Computed values

Q: What does DFT-r2SCAN give for a Pt dopant on a Co site in C15 Co2Hf in Fd-3m, No. 227 (1 in every 16 substituted)?
A: The substitution energy is -0.98 eV.

Task: estimate the DD-RSH-CAM result for a Zn dopant on a Li site in BiTlLi2Cl6 in R-3, No. 148 (1 in every 6 substituted).
Answer: calculated gap between filled and empty levels 3.014 eV, net spin moment of the cell 1 μB and largest spin moment on one atom 0.404 μB

Task: estimate the r2SCAN+rVV10 result for Br substituting for S in WSSe in P-6m2 (1 in 8).
Answer: calculated widest gap near the Fermi level 0.578 eV and calculated gap between filled and empty levels 0.000 eV
As measured, WSSe (P3m1) has an optical gap of 1.9 eV (film, 1 layer, 0 K, photoluminescence).

Task: estimate the DFT-PBEsol result for CsAsH2 in Cm.
Answer: energy of formation -0.23 eV per atom